Simulation summary

PET-OMAD-S (machine-learned potential) gives GeSi4 (R3m) a V/N of 20 Å3/atom.

MACE-MPA-0 (machine-learned potential) gives CaCd2ZnO4 (P3m1) a V/N of 16 Å3/atom.

LAK gives Si3Ge2Sn (P3m1) ((0001) in-plane biaxial strain of +3.6%) a V/N of 26 Å3/atom.

GGA-PBE gives MnP-type NiSi (Pnma) ((100) in-plane biaxial strain of -1.5%) a V/N of 12 Å3/atom. Measurements on unstrained NiSi (Pnma) find a volume of 12.10 Å³/atom (diffraction).

GGA-PBE predicts that PtCoO2 (R-3m) (-0.75% biaxial strain in the (0001) plane) has a V/N of 10 Å3/atom.

MACE-MPA-0 (machine-learned potential) gives Pb2RuSnO6 (P4/mmm) a V/N of 13 Å3/atom.

r²SCAN predicts that SrSnGe2 (P4/mmm) (under 0.5 GPa pressure) has a V/N of 24 Å3/atom.

GGA-PBE gives Co4Al3Fe (P4/mmm) a V/N of 12 Å3/atom.

PBE+U predicts that Sr2FeB6O12 (P-1) has a V/N of 11 Å3/atom.

LDA predicts that ZnTe (P6_3mc) has a V/N of 28 Å3/atom. Experimentally, ZnTe (F-43m) has a volume of 28.08 Å³/atom (diffraction).

GGA-PBE gives TiO2(B) (C2/m) (under 6 GPa pressure) a V/N of 12 Å3/atom. When TiO2 (P42/mnm) at ambient pressure is measured, the volume is 10.41 Å³/atom (diffraction).

PET-OMat-S (machine-learned potential) gives SiSn (R3m) ((0001) in-plane biaxial strain of -1%) a V/N of 27 Å3/atom.

PET-OMat-S (machine-learned potential) gives NdMn2Si2 (I4/mmm) a V/N of 16 Å3/atom. In the lab, it shows a volume of 16.98 Å³/atom (diffraction).

GGA-PBEsol predicts that Eu2SrIrO6 (Fm-3m) has a V/N of 15 Å3/atom.

PET-MAD-S 1.6 (machine-learned potential) predicts that stannite-type Ag2ZnSnS4 ((110) in-plane biaxial strain of -1.5%) has a V/N of 23 Å3/atom.

GGA-PBEsol gives GaAlSb2 (R3m) (-2.25% [0001] uniaxial strain) a V/N of 29 Å3/atom.

MACE-MPA-0 (machine-learned potential) predicts that ZrSiC2 (R3m) has a V/N of 13 Å3/atom.

GGA-PBE predicts that MgZn3O4 (Pmc2_1) (Pmc21 configuration, 42% heteroatomic pairs) has a V/N of 12 Å3/atom.

GGA-PBEsol predicts that LuF3 (P-3m1) (at 12 GPa) has a V/N of 12 Å3/atom.

EAM (force field) gives W2Ni (Fm-3m) a V/N of 17 Å3/atom.

PET-OMat-S (machine-learned potential) gives Fe2PtNi5 (Pmm2) a V/N of 12 Å3/atom.

GGA-PBEsol gives In6Te7 (P2_1/m) (under 6 GPa pressure) a V/N of 27 Å3/atom.

GGA-PBE gives TiTaMo4 (Amm2) (+2.4% [001] uniaxial strain) a V/N of 16 Å3/atom.

GGA-PBEsol gives SmSbTe (P4/nmm) a V/N of 28 Å3/atom.

PET-OMAD-S (machine-learned potential) predicts that Ga2Al2Sb3As (R3m) has a V/N of 27 Å3/atom.

GGA-PBEsol predicts that SnGe2Te3 (P4/mmm) (under 6 GPa pressure) has a V/N of 25 Å3/atom.

PBE+D3(BJ) predicts that beta-Si3N4 (initialized in the P63/m phase) has a V/N of 10 Å3/atom. Measurements on it find a volume of 10.40 Å³/atom (295 K, diffraction).

PET-OMat-S (machine-learned potential) predicts that Fe2CoMn (P4/mmm) has a V/N of 11 Å3/atom.

LDA predicts that Cr2Nb3N5 (P-6m2) has a V/N of 9 Å3/atom.

GGA-PBE predicts that MnCrGa2 (Fm-3m) has a V/N of 13 Å3/atom.

EAM (force field) predicts that W7Mo (P-4m2) (-0.8% [001] uniaxial strain) has a V/N of 17 Å3/atom.

PET-OMat-S (machine-learned potential) predicts that FeNiO3 (R-3) has a V/N of 10 Å3/atom.